Computed values

Calculations on ordered YTa0.5Nb0.5O4 (C2) with r2SCAN yield a cell volume per atom of 12.3 Å³/atom.
Calculations on La3AuZn2 (P4/mmm) with HSE12 yield a cell volume per atom of 27.2 Å³/atom.
With PBEsol, we obtain for TiSnO4 (I-4m2) a cell volume per atom of 12.7 Å³/atom.
With r2SCAN, we obtain for gadolinium pyrosilicate (C2/m) (at 20 GPa) a cell volume per atom of 11.5 Å³/atom. Experiment gives Gd2Si2O7 (P-1) at ambient pressure a volume of 12.29 Å³/atom (diffraction).